compound & space group & case & method & remark & result & experimental value \\
\hline
AlNiCrTi & F$\bar{4}$3m, cubic & uniaxially strained by +2.4% along [001] & MACE-MPA-0 (machine-learned potential) & without LO-TO splitting & top optical phonon 298 cm⁻¹ & - \\
Li$_{2}$TeI$_{4}$Br$_{2}$ & C2, monoclinic & - & HSE06+D3 & - & highest zone-centre vibration of the computed cell 256.8 cm⁻¹; energy of mixing from Li2TeI6 and Li2TeBr6 in the P-31m structure 4.895 meV/atom & - \\
SrSF$_{6}$ & C2/m, monoclinic & - & PBEsol & - & mean distance from the S site to its 6 nearest neighbours 1.850 Å & - \\
Nb$_{2}$TiYGe$_{2}$ & P4mm, tetragonal & - & LDA (VWN) & - & density of states within about 0.2 eV of the Fermi level 0.861 states/eV per atom & - \\
AlInS$_{3}$ & C2/m, monoclinic & - & HSE06+D3(BJ) & without LO-TO splitting & top optical phonon 513 cm⁻¹ & - \\
ZnHgCd$_{2}$Te$_{4}$ & Pmm2, orthorhombic & - & HSE06 & - & energy of formation -0.51 eV per atom & - \\
Be$_{4}$CsP$_{3}$ & P4/mmm, tetragonal & uniaxially strained by -1% along [100] & r²SCAN & doubtful & mean electronic relative permittivity 7.354; long-wavelength refractive index (mean over directions) 2.712 & - \\
Nb$_{2}$WS$_{2}$Se$_{4}$ & P3m1, trigonal & - & LDA & - & density of states within about 0.2 eV of the Fermi level 0.480 states/eV per atom & - \\
NbTaGe$_{2}$Si$_{2}$ & C2/m, monoclinic & - & LDA (VWN) & - & density of states within about 0.2 eV of the Fermi level 0.295 states/eV per atom & - \\
Sb2S2Se & R-3m & - & rev-vdW-DF2 & without LO-TO splitting & top optical phonon 270 cm⁻¹ & - \\
AgCuCa$_{10}$ & I4/mmm, tetragonal & - & LDA & - & density of states within about 0.4 eV of the Fermi level 1.042 states/eV per atom; highest zone-centre vibration of the computed cell 194.3 cm⁻¹; energy of mixing from Ca5Ag and Ca5Cu in the P4/mmm structure 0.573 meV/atom & - \\
AuNaRb$_{3}$ICl$_{2}$ & Pm, monoclinic & [100], [010] shear strain component = +0.75% & DSH+SOC & - & calculated band gap 4.59 eV & - \\
Al2Cu & I41/amd & - & r²SCAN & - & volume 14.8 Å³ per atom & Al2Cu (I4/mcm): volume 14.96 Å³/atom (diffraction) \\
ordered Sn$_{0.125}$Ge$_{0.625}$Si$_{0.25}$ & Cmm2, orthorhombic & biaxially strained by +4.5% in the (001) plane & TPSS & - & volume 25.5 Å³ per atom & - \\
Lu$_{4}$N$_{3}$ & I4/mmm, tetragonal & - & r²SCAN & - & resistivity from phonons at 300 K (in the basal plane) 29.13 μΩ cm; resistivity from phonons at 300 K (along c) 32.93 μΩ cm; electron-phonon coupling constant λ 0.306; electrons' mean free path at 300 K 7.658 nm & - \\
rock-salt TaC & Fm-3m & -0.5% biaxial strain in the (110) plane & HSE06 & - & calculated band gap 0.00 eV & - \\
GaCuGe & F$\bar{4}$3m, cubic & - & PET-OMat-S (machine-learned potential) & - & lowest optical phonon at the zone centre (negative if imaginary) 135.7 cm⁻¹ & - \\
C & Fd$\bar{3}$m, cubic & uniaxially strained by +1.2% along [111] & PET-OMat-S (machine-learned potential) & - & energy relative to the unstrained cell 2.799 meV/atom; uniaxial stress, positive in tension 13.09 GPa & - \\
Ti$_{6}$N & P$\bar{3}$1m, trigonal & - & PET-MAD-S 1.6 (machine-learned potential) & - & shear modulus (Hill average) 60.91 GPa; Young's modulus (Hill average) 156.9 GPa; elastic constant C11 199.0 GPa; elastic constant C12 97.70 GPa; elastic constant C13 65.40 GPa; elastic constant C33 259.5 GPa & - \\
WTiC & Cm, monoclinic & - & PET-OMAD-S (machine-learned potential) & - & lowest optical phonon at the zone centre (negative if imaginary) 116.9 cm⁻¹ & - \\
HfTaMoRu & P4mm & - & r²SCAN & - & resistivity from phonons at 300 K (in the basal plane) 14.67 μΩ cm; resistivity from phonons at 300 K (along c) 19.43 μΩ cm; electron-phonon coupling constant λ 0.619; electrons' mean free path at 300 K 7.707 nm & - \\
B3As2Sb & I-4m2 & at 5 GPa & PBE0 & - & calculated smallest direct gap 2.270 eV & - \\
SrCaCdTeO6 & Cm & on the lattice of SrCaMgTeO6 & PBEsol & without LO-TO splitting & top optical phonon 786 cm⁻¹ & - \\
InHf$_{2}$S & R3m, rhombohedral & at the lattice parameters of Ti$_{2}$InS & r2SCAN+rVV10 & - & density of states within about 0.2 eV of the Fermi level 0.392 states/eV per atom; mean Fermi velocity 5.080 10⁵ m/s & - \\